fcc Ca (Fm-3m) / PBE / compression modulus: 17 GPa; vs expt.: bulk modulus = 18.4 GPa (fcc)
NaLi2P (Fm-3m) / PET-OMat-S (machine-learned potential) / Hill shear modulus: 26.56 GPa / E_VRH: 65.08 GPa / elastic modulus C11: 69.59 GPa / elastic modulus C12: 24.40 GPa / elastic modulus C44: 29.59 GPa / Hill-averaged Poisson ratio: 0.225
Cu3Au-type HfRh3 / PBE / cell volume per atom: 15.4 Å3/atom; vs expt.: volume = 14.96 Å³/atom (diffraction)
Zr3Sc (Pm-3m) / revPBE / DOS within ~0.2 eV of EF: 1.599 states/eV per atom / mean magnitude of the group velocity on the Fermi surface: 3.178 10⁵ m/s
nickeline (NiAs) (P63/mmc), at 10 GPa / PBEsol (remark: without LO-TO splitting) / highest optical phonon frequency at Γ: 333 1/cm
fcc Al, under 6 GPa / r2SCAN / λep: 0.305 / electronic MFP λe (T = 300 K): 35.41 nm; vs expt.: Al (Fm-3m) at ambient pressure: electron–phonon coupling constant = 0.4 (approximate)
cubic AuI (F-43m, no. 216) / PBE / cell volume per atom: 35.3 Å3/atom; vs expt.: AuI (P42/ncm): volume = 32.48 Å³/atom (diffraction)
Mg2TiSiO6 (R3) / r2SCAN (remark: doubtful) / electron effective mass m*: 2.29 m_0
tetragonal TiVGe2 (P4/mmm, no. 123) / MACE-MPA-0 (machine-learned potential) / lowest Γ-point phonon frequency excluding acoustic modes (imaginary reported as negative): 47.15 1/cm
trigonal SiC (P3m1, no. 156), biaxially strained by +1.5% in the (0001) plane / GW (G0W0 from PBE) / computed E_gap: 1.47 eV; vs expt.: unstrained SiC (8-layer polytype, P63mc): band gap = 2.8 eV (optical)
HInO2 (Pmn21) / PBEsol / Hill shear modulus: 66.56 GPa / E_VRH: 171.8 GPa / Hill-averaged Poisson ratio: 0.290 / isotropic aggregate VP: 6.037 km s⁻¹ / speed of sound (shear waves, polycrystal): 3.281 km s⁻¹
C15 LaPt2 / PBEsol / DOS within ~0.2 eV of EF: 0.368 states/eV per atom / direction-averaged ωp: 3.021 eV / ρ0λ averaged over transport directions: 24.57 10⁻¹⁶ Ω m²
cubic Al3BAs4 (P-43m, no. 215) / PBEsol / compression modulus: 83 GPa
tetragonal NiRuAl2 (P4/mmm, no. 123) / r2SCAN / elastic modulus C13: 121.8 GPa / elastic modulus C33: 350.6 GPa / elastic modulus C44: 119.7 GPa / direction-averaged ωp: 5.015 eV / Drude plasma frequency for light polarized in the basal plane: 5.212 eV / intraband plasma frequency ωp (E ∥ c): 4.596 eV
ZnO (F-43m), at 12 GPa / PBE / mh* (harmonic average over directions): 0.422 m_0; vs expt.: ZnO (wurtzite, P63mc) at ambient pressure: hole mass = 0.6 m_e (298 K)
Mg2Si (Fm-3m), -3% uniaxial strain along [001] / PET-OMat-S (machine-learned potential) / cell volume per atom: 21.1 Å3/atom; vs expt.: unstrained Mg2Si (Fm-3m): volume = 21.34 Å³/atom (diffraction)
trigonal Zr2P2S (P-3m1, no. 164) / r2SCAN / formation energy per atom: -1.08 eV per atom
orthorhombic Si2GeSn (Pmm2, no. 25), biaxially strained by +0.75% in the (001) plane / PBEsol / lattice parameter along the a axis: 4.082 Å / unit-cell parameter b: 4.105 Å / lattice parameter c: 5.745 Å / density ρ: 4.270 g/cm^3 / avg. NN distance rNN: 2.454 Å / minimum first-shell coordination distance d_min of Ge: 2.439 Å
B2 YZn (Pm-3m), +2% biaxial strain in the (001) plane / AM05 / cell volume per atom: 22.3 Å3/atom; vs expt.: unstrained YZn (Pm-3m): volume = 22.56 Å³/atom (diffraction)
body-centered cubic V, biaxially strained by -0.75% in the (110) plane / MEAM (force field) / E_strained − E_unstrained: 1.023 meV/atom / average in-plane stress (σxx + σyy)/2 (tensile > 0): -1.577 GPa
fcc Ag, biaxially strained by -3% in the (001) plane / PBE+D3(BJ) / ρ0λ within the basal plane: 8.367 10⁻¹⁶ Ω m² / out-of-plane (c-axis) ρλ product: 8.255 10⁻¹⁶ Ω m² / average in-plane stress (σxx + σyy)/2 (tensile > 0): -3.566 GPa
trigonal Ag2CuAl (P3m1, no. 156) / PBEsol / compression modulus: 121 GPa
tetragonal ScInN2 (P4/mmm, no. 123), +3.6% [001]/[110] shear strain / PBEsol / computed E_gap: 0.56 eV
cubic NbFeAs (F-43m, no. 216) / LDA (remark: without LO-TO splitting) / highest optical phonon frequency at Γ: 293 1/cm